Ag4TiGeS6 [P1, #1] by DFT-PBEsol → formation energy -0.45 eV/atom
Nb2Zn intermetallic [I4/mmm, #139] by DFT-PBEsol → volume 16.4 Å³/atom
lead metaniobate (PbNb2O6) [C2/m, #12], -1.5% biaxial strain in the (001) plane by DFT-HSE06 → theoretical band gap 3.92 eV
CoCu7 intermetallic [Fm-3m, #225] by AM05 (remark: not the ground state) → density of states within about 0.2 eV of the Fermi level 0.753 states/eV per atom, spin polarisation near the Fermi level -55.17 %, largest spin moment on one atom 1.045 μB
TaPd2 [Immm], -2.25% uniaxial strain along [001] by rVV10 → density of states within about 0.2 eV of the Fermi level 0.622 states/eV per atom, mean Fermi velocity 5.011 10⁵ m/s, energy relative to the unstrained cell 6.099 meV/atom, uniaxial stress, positive in tension -5.561 GPa
Cu3AuIn8 intermetallic [Pm-3m, #221] by DFT-r2SCAN → formation energy -0.13 eV/atom
NbIrCoAl intermetallic [F-43m, #216] by DFT-r2SCAN → volume 14.4 Å³/atom
Ti2NbAl3 [P-6m2] by vdW-DF3-opt1 (remark: doubtful: it includes the strain energy of another functional's geometry) → formation energy -0.23 eV/atom
cristobalite-type boron arsenate, -1.2% biaxial strain in the (110) plane by DFT-HSE06 → volume 11.5 Å³/atom [experiment: unstrained BAsO4 (I-4): volume = 11.26 Å³/atom (diffraction)]
Ca2La4CoNi3 intermetallic [Cm, #8], +2% biaxial strain in the (001) plane by PET-OMat-S (machine-learned potential) → lowest optical phonon at the zone centre (negative if imaginary) 49.77 cm⁻¹
strontium zinc oxide (SrZnO2) [R-3m, #166], -1% biaxial strain in the (10-10) plane by DFT-r2SCAN → theoretical smallest direct gap 3.479 eV [experiment: SrZnO2 (Pnma): band gap = 3.95 eV (nanostructure, optical absorption edge)]
strontium magnesium zinc nitride (SrMgZnN2) [I4mm, #107] by SevenNet-l3i5 (machine-learned potential) → volume 16.4 Å³/atom